Calculations on SnCd3Se2Te2 [Pmmm, No. 47] with GGA-PBEsol yield a density of states within about 0.2 eV of the Fermi level of 0.166 states/eV per atom.
Calculations on PbSiGe2 [Pmm2] with RPBE yield a volume of 28 Å³/atom.
With r²SCAN+D3(BJ), we obtain for ordered MoSe1.75Te0.25 [Cm, No. 8] (uniaxial strain ε = +1% along [001]) a lattice constant a of 26.97 Å, a lattice constant b of 3.323 Å, a lattice constant c of 5.821 Å, a density of 6.938 g/cm³, a mean distance to the nearest neighbour of 2.544 Å and a shortest distance from Te to its first shell of neighbours of 2.699 Å.
With GGA-PBEsol, we obtain for Al [Fm-3m] a density of states within about 0.2 eV of the Fermi level of 0.391 states/eV per atom, a mean Fermi velocity of 14.94 10⁵ m/s, a shear modulus (Hill average) of 34.46 GPa, a Young's modulus (Hill average) of 90.81 GPa, an elastic constant C11 of 121.7 GPa and an elastic constant C12 of 63.45 GPa. As measured, it has a shear modulus of 26.5 GPa (isotropic-solid value), a Young's modulus of 70 GPa (thin rod), a C11 of 108 GPa (fcc) and a C12 of 62 GPa (fcc).
Calculations on ordered SnS0.5Se0.5 [R-3m, No. 166] with GGA-PBEsol yield a formation energy of -0.4 eV/atom.
With rigid-ion Morse (force field), we obtain for BaTiO3 [Amm2] (-1.5% uniaxial strain along [001]) (remark: doubtful) a volume of 13 Å³/atom. When unstrained BaTiO3 (Amm2) is measured, the volume is 12.85 Å³/atom (diffraction).
With GFN1-xTB (tight binding), we obtain for fluorite-type CoSi2 (biaxial ε∥ = -1.5%, (111) plane) a lowest optical phonon at the zone centre (negative if imaginary) of 314.5 cm⁻¹.
Calculations on β-pyrochlore Os2CsO6 (P = 9 GPa) with r²SCAN+D3(BJ)+SOC yield a volume of 14 Å³/atom.